{"compound": "RuPtO4", "space_group": "Cmmm", "system": "at 6 GPa", "method": "optPBE-vdW", "volume [Å³/atom]": 11}
{"compound": "tetragonal SrMgPdSi2", "space_group": "I-4m2", "method": "DFT-LDA", "volume [Å³/atom]": 19}
{"compound": "BaZrP2O8", "space_group": "P-3m1", "method": "SevenNet-0 (machine-learned potential)", "volume [Å³/atom]": 16}
{"compound": "trigonal InGeTe3", "space_group": "P-31m", "method": "HSE06+D3(BJ)", "volume [Å³/atom]": 30}
{"compound": "trigonal ZrVInC", "space_group": "P-3m1", "method": "PET-OMAD-S (machine-learned potential)", "volume [Å³/atom]": 15}
{"compound": "chalcopyrite zinc germanium arsenide", "system": "-1% uniaxial strain along [100]", "observed": "unstrained ZnGeAs2 (I-42d): volume = 22.40 Å³/atom (diffraction)", "method": "SevenNet-0 (machine-learned potential)", "volume [Å³/atom]": 24}
{"compound": "orthorhombic Rb4Br3I", "space_group": "Cmmm", "method": "r2SCAN+SOC", "volume [Å³/atom]": 44}
{"compound": "TiIrRhIn", "space_group": "I-4m2", "system": "-0.5% biaxial strain in the (001) plane", "method": "DFT-LDA", "volume [Å³/atom]": 15}
{"compound": "cubic Sc6Sn2C", "space_group": "Fm-3m", "method": "GGA-PBEsol", "volume [Å³/atom]": 20}
{"compound": "ThSi2-type yttrium disilicide", "system": "-1.5% biaxial strain in the (110) plane", "observed": "unstrained YSi2 (P6/mmm): volume = 17.71 Å³/atom (diffraction)", "method": "HSE", "volume [Å³/atom]": 19}
{"compound": "tetragonal Sc3OsRuAu", "space_group": "I4/mmm", "method": "HSEsol", "volume [Å³/atom]": 17}
{"compound": "rhombohedral FrBiBr6", "space_group": "R-3", "system": "+2.25% biaxial strain in the (11-20) plane", "method": "GGA-PBEsol", "volume [Å³/atom]": 36}
{"compound": "tetragonal ZnHgAl", "space_group": "P4/nmm", "method": "optPBE-vdW", "volume [Å³/atom]": 20}
{"compound": "triclinic Ag4Sn2Se3STe2", "space_group": "P1", "method": "r²SCAN", "volume [Å³/atom]": 29}
{"compound": "In5N4P", "space_group": "R3m", "system": "-1.5% uniaxial strain along [0001]", "method": "PET-OMat-S (machine-learned potential)", "volume [Å³/atom]": 18}
{"compound": "cubic NaSr2O6I", "space_group": "Fm-3m", "method": "r2SCANh+SOC", "volume [Å³/atom]": 13}
{"compound": "Ba3Sr2N2S2", "space_group": "Cm", "method": "mBEEF", "remark": "doubtful: it relaxed to a cell whose proportions differ from the given one's by over 8%", "volume [Å³/atom]": 29}
{"compound": "cubic IrCuAl2", "space_group": "Fm-3m", "method": "vdW-DF3-opt2", "volume [Å³/atom]": 13}
{"compound": "Ba3SnS4", "space_group": "Pmm2", "system": "at 2 GPa", "method": "PBEsol+D3(BJ)", "volume [Å³/atom]": 27}
{"compound": "tetragonal RbInF2Cl2", "space_group": "P4/mmm", "method": "PET-MAD-S 1.6 (machine-learned potential)", "volume [Å³/atom]": 24}
{"compound": "tetragonal MoWO6", "space_group": "P4/n", "method": "MACE-MPA-0 (machine-learned potential)", "volume [Å³/atom]": 14}
{"compound": "orthorhombic HfZrNiSi3", "space_group": "Amm2", "method": "vdW-DF3-opt2", "volume [Å³/atom]": 16}
{"compound": "LiInS2", "space_group": "I4/mcm", "observed": "LiInS2 (Pna21): volume = 22.43 Å³/atom (diffraction)", "method": "r²SCAN", "volume [Å³/atom]": 21}
{"compound": "monoclinic silicon (Si)", "space_group": "P2_1/m", "system": "at 4 GPa", "observed": "Si (Fd-3m) at ambient pressure: volume = 20.02 Å³/atom (diffraction)", "method": "rVV10", "volume [Å³/atom]": 20}